MACE-MPA-0 (machine-learned potential) run on Ta (space group Im-3m) finished: VRH shear modulus G = 34.27 GPa, VRH Young's modulus = 97.32 GPa, elastic modulus C11 = 240.5 GPa, elastic modulus C12 = 183.9 GPa, elastic modulus C44 = 38.95 GPa [observed: shear modulus = 69.3 GPa (ultrasonic interferometry at room temperature), Young's modulus = 186 GPa (wire), C11 = 267 GPa (bcc, single crystal, 298 K), C12 = 161 GPa (single crystal, 300 K), C44 = 82 GPa (single crystal, 300 K)]
SevenNet-0 (machine-learned potential) run on monoclinic La2AlLuO6 (lanthanum aluminum lutetium oxide) (space group Pm, #6) finished: VRH shear modulus G = 34.93 GPa, VRH Young's modulus = 87.80 GPa
SevenNet-l3i5 (machine-learned potential) run on monoclinic Rb6ClBr5 (space group C2/m, #12) finished: VRH shear modulus G = 6.68 GPa, VRH Young's modulus = 17.34 GPa, Poisson's ratio νH in the Hill approximation = 0.297, polycrystalline P-wave velocity = 2.533 km/s, isotropic aggregate VS = 1.360 km/s, ΘD (elastic) = 136.6 K
GGA-PBE run on hexagonal Li2AgF3 (lithium silver fluoride) (space group P63/mcm, #193) finished: VRH shear modulus G = 12.00 GPa, VRH Young's modulus = 33.63 GPa, structural energy difference relative to the P-3m1 form = 48.65 meV/atom, Poisson's ratio νH in the Hill approximation = 0.402
GFN1-xTB (tight binding) run on orthorhombic Ge2Si (space group Imm2, #44) finished: VRH shear modulus G = 37.01 GPa, VRH Young's modulus = 95.09 GPa
PET-OMat-S (machine-learned potential) run on NaPtGe3 (space group I4mm) finished: VRH shear modulus G = 13.21 GPa, VRH Young's modulus = 37.14 GPa, elastic modulus C11 = 69.69 GPa, elastic modulus C12 = 55.22 GPa, elastic modulus C13 = 64.04 GPa, elastic modulus C33 = 108.6 GPa
GGA-PBE run on tetragonal NaLaSn2O6 (sodium lanthanum tin oxide) (space group P4/mmm, #123), at 12 GPa finished: VRH shear modulus G = 83.08 GPa, VRH Young's modulus = 219.1 GPa, elastic modulus C11 = 366.6 GPa, elastic modulus C12 = 103.2 GPa, elastic modulus C13 = 128.4 GPa
PET-OMat-S (machine-learned potential) run on monoclinic CoPt3Ge2Si2 (space group Pm, #6) finished: VRH shear modulus G = 62.22 GPa, VRH Young's modulus = 164.5 GPa
MACE-MPA-0 (machine-learned potential) run on rhombohedral ScInGa2O6 (scandium indium gallium oxide) (space group R3, #146) finished: VRH shear modulus G = 74.50 GPa, VRH Young's modulus = 196.0 GPa, elastic modulus C11 = 299.3 GPa, elastic modulus C12 = 145.9 GPa, elastic modulus C13 = 113.2 GPa, elastic modulus C33 = 262.1 GPa
PET-OMat-S+D3(BJ) (machine-learned potential) run on MgZnSe2 (space group P3m1) finished: VRH shear modulus G = 19.25 GPa, VRH Young's modulus = 51.74 GPa, elastic modulus C11 = 82.56 GPa, elastic modulus C12 = 44.56 GPa, elastic modulus C13 = 36.68 GPa, elastic modulus C33 = 96.48 GPa
GGA-PBEsol run on wurtzite zinc telluride (space group P63mc, #186) finished: VRH shear modulus G = 23.97 GPa, VRH Young's modulus = 62.11 GPa, elastic modulus C11 = 84.94 GPa, elastic modulus C12 = 37.42 GPa, elastic modulus C13 = 27.36 GPa [observed: ZnTe (F-43m): shear modulus = 23.5 GPa, Young's modulus = 61 GPa (literature aggregate value)]
SevenNet-0 (machine-learned potential) run on tetragonal TiNbCr2C2 (titanium niobium chromium carbide) (space group P4mm, #99) finished: VRH shear modulus G = 77.48 GPa, VRH Young's modulus = 211.9 GPa, elastic modulus C11 = 342.5 GPa, elastic modulus C12 = 261.4 GPa, elastic modulus C13 = 194.1 GPa, elastic modulus C33 = 417.5 GPa
DFT-LDA run on rhombohedral InGaSe2 (indium gallium selenide) (space group R3m, #160) finished: VRH shear modulus G = 18.03 GPa, VRH Young's modulus = 45.18 GPa, elastic modulus C11 = 84.78 GPa, elastic modulus C12 = 25.04 GPa, elastic modulus C13 = 13.40 GPa, elastic modulus C33 = 33.48 GPa
PET-OMAD-S (machine-learned potential) run on Ge3Si (space group P-4m2) finished: VRH shear modulus G = 42.72 GPa, VRH Young's modulus = 106.5 GPa, elastic modulus C11 = 134.6 GPa, elastic modulus C12 = 26.77 GPa, elastic modulus C13 = 49.32 GPa, elastic modulus C33 = 110.4 GPa
SevenNet-l3i5 (machine-learned potential) run on Na3CaYSe4 (space group P-43m) finished: VRH shear modulus G = 11.34 GPa, VRH Young's modulus = 30.40 GPa, elastic modulus C11 = 46.24 GPa, elastic modulus C12 = 24.34 GPa, elastic modulus C44 = 11.61 GPa, Poisson's ratio νH in the Hill approximation = 0.340
SevenNet-l3i5 (machine-learned potential) run on hexagonal Li2AuAgZn2 intermetallic (space group P-6m2, #187) finished: VRH shear modulus G = 11.94 GPa, VRH Young's modulus = 33.75 GPa, elastic modulus C11 = 97.60 GPa, elastic modulus C12 = 73.14 GPa, elastic modulus C13 = 34.86 GPa, elastic modulus C33 = 106.2 GPa
DFT-LDA run on Sn2SSe (space group Pmc21) finished: VRH shear modulus G = 24.75 GPa, VRH Young's modulus = 61.81 GPa, Poisson's ratio νH in the Hill approximation = 0.248
PET-OMat-S (machine-learned potential) run on trigonal GaB5P6 (space group P31m, #157) finished: VRH shear modulus G = 120.7 GPa, VRH Young's modulus = 278.9 GPa, elastic modulus C11 = 310.3 GPa, elastic modulus C12 = 61.16 GPa, elastic modulus C13 = 27.89 GPa, elastic modulus C33 = 358.2 GPa
SevenNet-0 (machine-learned potential) run on orthorhombic YZrPt2 intermetallic (space group Amm2, #38) finished: VRH shear modulus G = 21.59 GPa, VRH Young's modulus = 61.12 GPa, Poisson's ratio νH in the Hill approximation = 0.415, polycrystalline P-wave velocity = 3.626 km/s, isotropic aggregate VS = 1.381 km/s, ΘD (elastic) = 169.3 K
PET-OMat-S (machine-learned potential) run on trigonal InGaAlN3 (indium gallium aluminum nitride) (space group P3m1, #156) finished: VRH shear modulus G = 86.41 GPa, VRH Young's modulus = 218.1 GPa, elastic modulus C11 = 280.2 GPa, elastic modulus C12 = 87.34 GPa, elastic modulus C13 = 74.09 GPa, elastic modulus C33 = 347.2 GPa
MACE-MPA-0 (machine-learned potential) run on tetragonal Co2ZrTi2 intermetallic (space group I4/mmm, #139) (remark: doubtful: it relaxed to a cell whose proportions differ from the given one's by over 8%) finished: VRH shear modulus G = 27.77 GPa, VRH Young's modulus = 78.07 GPa, elastic modulus C11 = 150.8 GPa, elastic modulus C12 = 110.9 GPa, elastic modulus C13 = 139.1 GPa, elastic modulus C33 = 233.8 GPa
GFN1-xTB (tight binding) run on Ga5P2As2Sb (space group I-4m2) finished: VRH shear modulus G = 29.71 GPa, VRH Young's modulus = 76.76 GPa, elastic modulus C11 = 107.9 GPa, elastic modulus C12 = 29.74 GPa, elastic modulus C13 = 46.85 GPa, elastic modulus C33 = 90.11 GPa
GGA-PBEsol run on tetragonal In4P2AsSb (space group P-4m2, #115) finished: VRH shear modulus G = 26.00 GPa, VRH Young's modulus = 67.58 GPa, elastic modulus C11 = 95.41 GPa, elastic modulus C12 = 29.34 GPa, elastic modulus C13 = 44.38 GPa, elastic modulus C33 = 79.55 GPa
PET-OMat-S (machine-learned potential) run on tetragonal BaMnPb2 intermetallic (space group I4/mmm, #139) finished: VRH shear modulus G = 8.64 GPa, VRH Young's modulus = 23.24 GPa, Poisson's ratio νH in the Hill approximation = 0.345, polycrystalline P-wave velocity = 2.212 km/s, isotropic aggregate VS = 1.077 km/s, ΘD (elastic) = 111.4 K
GGA-PBEsol run on orthorhombic RbNbS3 (rubidium niobium sulfide) (space group Amm2, #38) (remark: doubtful) finished: VRH shear modulus G = 18.14 GPa, VRH Young's modulus = 47.67 GPa, Poisson's ratio νH in the Hill approximation = 0.314, polycrystalline P-wave velocity = 4.157 km/s, isotropic aggregate VS = 2.164 km/s, ΘD (elastic) = 251.5 K
PET-MAD-S 1.6 (machine-learned potential) run on tetragonal Sn3STe2 (space group I4/mmm, #139) finished: VRH shear modulus G = 19.97 GPa, VRH Young's modulus = 51.60 GPa, elastic modulus C11 = 69.19 GPa, elastic modulus C12 = 43.71 GPa, elastic modulus C13 = 10.17 GPa, elastic modulus C33 = 106.1 GPa
PET-OMAD-S+D3(BJ) (machine-learned potential) run on triclinic Hf3Se2S4 (space group P-1, #2) finished: VRH shear modulus G = 32.43 GPa, VRH Young's modulus = 78.32 GPa, Poisson's ratio νH in the Hill approximation = 0.207
PET-OMat-S (machine-learned potential) run on rhombohedral In2NTe (space group R-3m, #166) finished: VRH shear modulus G = 19.64 GPa, VRH Young's modulus = 54.19 GPa, elastic modulus C11 = 103.7 GPa, elastic modulus C12 = 76.03 GPa, elastic modulus C13 = 46.56 GPa, elastic modulus C33 = 128.5 GPa
r²SCAN run on tetragonal HfZr4O10 (hafnium zirconium oxide) (space group I4/m, #87) finished: VRH shear modulus G = 117.1 GPa, VRH Young's modulus = 305.5 GPa, elastic modulus C11 = 512.6 GPa, elastic modulus C12 = 162.7 GPa, elastic modulus C13 = 104.2 GPa
SevenNet-0 (machine-learned potential) run on rhombohedral Sc3InN4 (scandium indium nitride) (space group R-3m, #166) finished: VRH shear modulus G = 88.27 GPa, VRH Young's modulus = 227.0 GPa, elastic modulus C11 = 313.8 GPa, elastic modulus C12 = 123.0 GPa, elastic modulus C13 = 104.4 GPa, elastic modulus C33 = 300.1 GPa
GGA-PBEsol run on monoclinic InGa3N4 (indium gallium nitride) (space group Cm, #8) finished: VRH shear modulus G = 86.99 GPa, VRH Young's modulus = 223.1 GPa, Poisson's ratio νH in the Hill approximation = 0.282, empirically estimated Vickers hardness = 13.14 GPa, polycrystalline P-wave velocity = 6.697 km/s
revPBE+D3(BJ) run on cubic cadmium(II) selenide (space group F-43m, #216) finished: VRH shear modulus G = 12.42 GPa, VRH Young's modulus = 34.51 GPa, elastic modulus C11 = 61.04 GPa, elastic modulus C12 = 47.77 GPa, elastic modulus C44 = 18.86 GPa [observed: CdSe (F-43m): Young's modulus = 53 GPa (film, on GaSb (211)B substrate, nanoindentation); CdSe (P63mc): shear modulus = 15 GPa (polycrystal, 298 K)]